Calculated properties

LiTaOsPb in F-43m / DFT (r2SCAN) / average κ_L at 300 K: 7.109 W m-1 K-1 / Tr(κ_L)/3 at 300 K with zero isotopic mass variance: 7.150 W m-1 K-1
ZnGa2SiAs4 in I-42m, biaxial ε_∥ = +2%, (100) plane / HISS (remark: without LO-TO splitting) / highest phonon wavenumber at q = 0 (without LO–TO splitting): 399 1/cm
MgSeO4 in I-4, +1.5% biaxial strain in the (001) plane, other dimensions held / DFT (r2SCAN) / average nearest-neighbor distance: 1.688 Å / shortest O–X distance (X in the first shell): 1.636 Å / distance from O to its farthest first-shell neighbor: 1.636 Å
LuTiNO2 in I212121, in the LaTiNO2 lattice / TM / computed direct gap E_g,dir: 1.718 eV
Ba2GaTaO6 in Fm-3m / TASK (remark: doubtful) / electron effective mass: 1.32 mₑ
BeZnSi2Sb2P2 in C2 / PET-OMat-S (machine-learned potential) / polycrystalline transverse sound velocity: 3.152 km s⁻¹ / elastic Debye temperature θ_D: 371.4 K
Pd2Cu3In3 in P-62m / DFT (r2SCAN) / formation energy: -0.2 eV/atom
Na2HPS4 in P1 / DFT (PBEsol) / electron effective mass: 0.99 mₑ
CaClI in C2/m, 1.5 GPa / rVV10 (remark: without LO-TO splitting) / highest phonon wavenumber at q = 0 (without LO–TO splitting): 249 1/cm
AgIn2SnBi in P3m1 / HISS / V/N: 27 Å³ per atom
SrMg2AsP in P3m1, (3,3) superlattice / DFT (r2SCAN) / mass per unit volume: 3.340 g/cm³ / average nearest-neighbor distance: 2.738 Å / a-axis length: 4.353 Å / cell parameter along the c axis: 22.01 Å / average distance between As and its 4 nearest neighbours: 2.661 Å / average distance between P and its 4 nearest neighbours: 2.623 Å
NaZn2GaO4 in I-42m, biaxial ε_∥ = +1%, (110) plane / hybrid DFT (HSE06) / computed direct gap E_g,dir: 3.324 eV
MoGeO2 in C2/m / hybrid DFT (HSE06) (remark: doubtful) / density of electronic states g(E) within roughly 0.2 eV on either side of the Fermi level: 0.274 states/eV per atom
Rb4MgP2 in R-3m / DFT (PBEsol) / lowest ω_opt(Γ) (< 0 if imaginary): 38.03 1/cm
La6InAgZn4 in I4/mmm, on the lattice of Y6InAgZn4 / DFT (PBEsol) (remark: without LO-TO splitting) / highest phonon wavenumber at q = 0 (without LO–TO splitting): 178 1/cm
MgCd3S2Se2 in R3m, at 1.5 GPa / hybrid DFT (HSE06) / computed electronic band gap: 1.9 eV
Ta2W2Ti in I4mm / DFT (r2SCAN) / ρ × λ parallel to the c axis: 10.47 10⁻¹⁶ Ω m²
AuCuCoSn in P3m1, 5 GPa / HSEsol / V/N: 16 Å³ per atom
MgSbS in Pmn21 / GAM / formation energy: -0.3 eV/atom
W2NiPt in Pmmm, in the W2RuPt lattice / r2SCAN+rVV10 / density of electronic states g(E) within roughly 0.2 eV on either side of the Fermi level: 0.839 states/eV per atom / average Fermi velocity: 3.216 10⁵ m/s
Al4LaY in F-43m / rSCAN / density of electronic states g(E) within roughly 0.2 eV on either side of the Fermi level: 0.624 states/eV per atom
BaHBrCl in Pm, -0.5% biaxial strain in the (001) plane / DFT (r2SCAN) / V/N: 27 Å³ per atom
NiGe in I41/amd / GAM / V/N: 13 Å³ per atom [measured: NiGe (Pnma): volume = 13.40 Å³/atom (diffraction)]
Ba6SnGeO2 in Fm-3m / MACE-MPA-0 (machine-learned potential) (remark: doubtful: the cell and its end members may not have kept one structure) / enthalpy of mixing ΔH_mix from the Pm-3m end members Ba3SnO and Ba3GeO: -0.971 meV per atom
CaBi in P63/mmc, +0.8% biaxial strain in the (0001) plane / DFT (LDA) (remark: doubtful) / elastic strain energy: 0.922 meV per atom
ScInW2O8 in P-3m1 / DFT (r2SCAN) (remark: doubtful) / hole effective mass m_h* harmonically averaged over directions: 3.983 mₑ
Ta3Cr2MoCo3Pt3 in P-1 / PET-OMat-S (machine-learned potential) / polycrystalline transverse sound velocity: 2.689 km s⁻¹ / elastic Debye temperature θ_D: 368.9 K
Cs2KRbSe2 in P-4m2 / HISS / V/N: 46 Å³ per atom
Co4PtAl5 in P4/mmm / DFT (r2SCAN) (remark: without LO-TO splitting) / highest phonon wavenumber at q = 0 (without LO–TO splitting): 423 1/cm
Ba2CuAl in R3m / PET-OMat-S (machine-learned potential) / elastic stiffness coefficient c11: 12.12 GPa / elastic stiffness coefficient c12: 8.12 GPa / elastic stiffness coefficient c13: -0.03 GPa / elastic stiffness coefficient c33: 0.78 GPa / elastic stiffness coefficient c44: -0.68 GPa
kotulskite (PdTe) in P63/mmc, -1.2% strain applied along the [1-100] axis / v2-sregTM / density of electronic states g(E) within roughly 0.2 eV on either side of the Fermi level: 0.528 states/eV per atom / average Fermi velocity: 5.579 10⁵ m/s
Ag3TaS3Te in R3m / BEEF-vdW / V/N: 31 Å³ per atom